formula & space group & case & method & remark & theoretical E$_{gap}$ [eV] & experiment \\
\hline
K$_3$NdP$_2$O$_8$ & P2$_1$/m, No. 11 & - & DD-r2SCANH & 4f levels left out & 8.93 & - \\
Zn2Ge2AsP3 & C2 & - & r2SCAN & - & 1.33 & - \\
SiSe & Pmma & - & HSE06 & - & 0.72 & - \\
Al$_2$Ge$_2$O$_7$ & C2/c, No. 15 & - & DD-RSH-CAM with spin-orbit coupling & - & 7.99 & - \\
Cd$_7$HgBe$_8$Ge$_{16}$P$_{32}$ & I-4, No. 82 & - & r2SCANh & - & 1.76 & - \\
BaTiN2 & P4/nmm & start: r²SCAN & GW (G0W0 from r2SCAN) & - & 1.87 & - \\
CdZnGe2As4 & I-4 & - & HSE06 & - & 0.79 & - \\
silver chromium zirconium sulfide (AgCrZrS$_4$) & Imma, No. 74 & - & r2SCANh & - & 1.44 & - \\
yttrium iridium oxide (Y$_3$IrO$_6$) & R-3, No. 148 & - & DD-RSH-CAM with spin-orbit coupling & - & 4.94 & - \\
strontium magnesium zinc telluride (SrMg$_8$Zn$_3$Te$_{12}$) & P1, No. 1 & - & DD-r2SCANH with spin-orbit coupling & - & 3.22 & - \\
FeOCl-type zirconium nitride bromide & - & - & evGW0 & - & 3.33 & - \\
barium zinc indium oxide (Ba$_3$Zn$_5$In$_2$O$_{11}$) & F-43m, No. 216 & - & G0W0 with spin-orbit coupling & - & 3.82 & - \\
Pb$_3$Te$_2$Br$_2$ & C2/m, No. 12 & - & r2SCAN+rVV10 & - & 1.36 & - \\
Pt15WSe16 & Fmm2 & - & HSE06 & - & 0.45 & - \\
praseodymium nickel germanide (PrNi$_3$Ge$_2$) & C2/m, No. 12 & - & r2SCAN & 4f levels left out & 0.00 & - \\
cobalt platinum nitride (CoPt$_7$N$_{16}$) & R-3, No. 148 & - & r2SCANh & - & 0.00 & - \\
ordered Bi$_2$Te$_{2.5}$S$_{0.5}$ & Cm, No. 8 & - & rev-vdW-DF2 & - & 0.31 & - \\
Zn4Sn3RuP16O48 & P1 & - & HSE06 & - & 3.96 & - \\
gallium niobium oxide (GaNbO$_3$) & C2/m, No. 12 & - & HSE06 & - & 2.41 & - \\
lithium lanthanum silver oxide (LiLa$_8$Ag$_7$O$_{16}$) & P-1, No. 2 & - & r2SCANh & - & 4.08 & - \\
Sr$_8$Ga$_7$ intermetallic & P2$_1$3, No. 198 & - & r2SCAN & - & 0.00 & - \\
bismuth vanadium oxide (Bi$_{24}$V$_2$O$_{41}$) & P222, No. 16 & - & r2SCAN & - & 2.15 & - \\
ordered Ga$_{0.875}$Al$_{0.125}$Sb & F-43m, No. 216 & - & HSE06 & - & 0.93 & - \\
orthorhombic LaGaO3 & Pnma & - & HSE06 & - & 5.42 & band gap 4.4 eV (orthorhombic perovskite) \\
SrCuSeF & P4/nmm & - & r2SCAN & - & 1.75 & SrCuSeF (P4/nmm): band gap 2.8 eV (film, UV-vis-NIR optical transmission) \\
cadmium beryllium telluride (CdBeTe$_2$) & Pna2$_1$, No. 33 & start: r²SCAN & GW (G0W0 from r2SCAN) & - & 3.12 & - \\
Zn$_{16}$Si$_{16}$Sb$_{31}$O & C2, No. 5 & - & HSEsol & - & 0.00 & - \\
barium lanthanum gold sulfide (BaLaAuS$_3$) & Cmcm, No. 63 & - & HSE06 & - & 2.53 & - \\
BiCdS2Cl & Pnma & - & HSE06 & - & 2.78 & - \\
cadmium zinc platinum telluride (Cd$_8$Zn$_3$PtTe$_{12}$) & P1, No. 1 & - & r2SCANh & - & 0.74 & - \\
barium erbium telluride (BaEr$_2$Te$_4$) & Pnma, No. 62 & - & HSE06 & 4f levels left out & 1.35 & - \\
Zr4TlC3 & P63/mmc & - & r2SCAN & - & 0.00 & - \\